Simulation summary

scandium gallium aluminum nitride ScGaAl₂N₄ [Cmmm, orthorhombic], ε_[100] = -1.2%, uniaxial by PBEsol on HSE06 bands with spin–orbit coupling → directionally averaged electron mobility at 300 K 234.8 cm²/(V s), longitudinal electron mobility (parallel to stress, 300 K) 337.2 cm²/(V s), average μ_e perpendicular to the stress direction at T = 300 K 183.6 cm²/(V s), directionally averaged hole mobility at 300 K 114.0 cm²/(V s), μ_h along the stress axis at 300 K 214.1 cm²/(V s), average hole mobility perpendicular to the stress at 300 K 63.95 cm²/(V s)
magnesium zinc oxide MgZnO₂ [I4₁/amd, tetragonal], (001) in-plane biaxial strain of -0.75% by PBEsol on HSE06 bands with spin–orbit coupling → directionally averaged electron mobility at 300 K 237.3 cm²/(V s), μ_n (∥ strain plane, avg., 300 K) 251.4 cm²/(V s), μ_n (300 K, normal to strain plane) 209.3 cm²/(V s)
indium gallium nitride InGaN₂ [P3m1, trigonal], ε_[0001] = -1%, uniaxial by PBEsol on HSE06 bands with spin–orbit coupling → directionally averaged electron mobility at 300 K 1807 cm²/(V s), longitudinal electron mobility (parallel to stress, 300 K) 1935 cm²/(V s), average μ_e perpendicular to the stress direction at T = 300 K 1743 cm²/(V s), directionally averaged hole mobility at 300 K 49.52 cm²/(V s), μ_h along the stress axis at 300 K 34.72 cm²/(V s), average hole mobility perpendicular to the stress at 300 K 56.92 cm²/(V s)
GaAl₂BN₄ [I-4, tetragonal], at a pressure of 3 GPa by PBEsol on HSE06 bands with spin–orbit coupling → directionally averaged electron mobility at 300 K 588.7 cm²/(V s), μ_e in the basal plane at 300 K 662.0 cm²/(V s), μ_e along c at 300 K 442.2 cm²/(V s), directionally averaged hole mobility at 300 K 81.77 cm²/(V s), basal-plane μ_p at 300 K 82.32 cm²/(V s)
LiZnP [F-43m] by PBEsol on HSE06 bands with spin–orbit coupling → directionally averaged electron mobility at 300 K 237.9 cm²/(V s), μ_n (∥ strain plane, avg., 300 K) 237.9 cm²/(V s), μ_n (300 K, normal to strain plane) 237.9 cm²/(V s), directionally averaged hole mobility at 300 K 138.6 cm²/(V s), μ_p (∥ strained plane, avg., 300 K) 138.6 cm²/(V s), hole drift mobility perpendicular to the plane of strain (T = 300 K) 138.6 cm²/(V s); vs lab value: electron mobility 25 cm²/(V s) (1e+16 carriers per cm³, 295 K, Hall mobility, Hall effect), hole mobility 25 cm²/(V s)
Sc3AlN4 [Cmmm], -1.5% biaxial strain in the (001) plane by PBEsol on HSE06 bands with spin–orbit coupling (remark: doubtful) → directionally averaged electron mobility at 300 K 944.5 cm²/(V s), μ_n (∥ strain plane, avg., 300 K) 832.0 cm²/(V s), μ_n (300 K, normal to strain plane) 1170 cm²/(V s), directionally averaged hole mobility at 300 K 612.4 cm²/(V s), μ_p (∥ strained plane, avg., 300 K) 667.2 cm²/(V s), hole drift mobility perpendicular to the plane of strain (T = 300 K) 502.8 cm²/(V s)
KSbTe₂ [R3m, rhombohedral] by PBEsol on HSE06 bands with spin–orbit coupling → directionally averaged electron mobility at 300 K 208.3 cm²/(V s), μ_e in the basal plane at 300 K 285.9 cm²/(V s), μ_e along c at 300 K 53.24 cm²/(V s), directionally averaged hole mobility at 300 K 12.04 cm²/(V s), basal-plane μ_p at 300 K 14.62 cm²/(V s), c-axis hole mobility at 300 K 6.890 cm²/(V s)
BeOsSi [I4mm] by PBEsol on HSE06 bands with spin–orbit coupling → directionally averaged electron mobility at 300 K 222.5 cm²/(V s), μ_e in the basal plane at 300 K 170.5 cm²/(V s), μ_e along c at 300 K 326.4 cm²/(V s), directionally averaged hole mobility at 300 K 572.9 cm²/(V s), basal-plane μ_p at 300 K 408.4 cm²/(V s), c-axis hole mobility at 300 K 902.1 cm²/(V s)
Be₂SnSiP₄ [I-4, tetragonal] by PBEsol on HSE06 bands with spin–orbit coupling → directionally averaged electron mobility at 300 K 528.4 cm²/(V s), μ_e in the basal plane at 300 K 643.9 cm²/(V s), μ_e along c at 300 K 297.5 cm²/(V s), directionally averaged hole mobility at 300 K 456.2 cm²/(V s), basal-plane μ_p at 300 K 464.3 cm²/(V s), c-axis hole mobility at 300 K 440.0 cm²/(V s)
YScInN3 [P3m1], -2% biaxial strain in the (0001) plane by PBEsol on HSE06 bands with spin–orbit coupling → directionally averaged electron mobility at 300 K 219.1 cm²/(V s), μ_n (∥ strain plane, avg., 300 K) 230.8 cm²/(V s), μ_n (300 K, normal to strain plane) 195.7 cm²/(V s), directionally averaged hole mobility at 300 K 186.1 cm²/(V s), μ_p (∥ strained plane, avg., 300 K) 236.1 cm²/(V s), hole drift mobility perpendicular to the plane of strain (T = 300 K) 86.28 cm²/(V s)
CdMg2O3 [P-3m1] by PBEsol on HSE06 bands with spin–orbit coupling → directionally averaged electron mobility at 300 K 228.1 cm²/(V s), μ_e in the basal plane at 300 K 210.6 cm²/(V s), μ_e along c at 300 K 262.9 cm²/(V s)
Al₄SbP₃ [Amm2, orthorhombic] by PBEsol on HSE06 bands with spin–orbit coupling → directionally averaged electron mobility at 300 K 624.3 cm²/(V s), directionally averaged hole mobility at 300 K 329.1 cm²/(V s)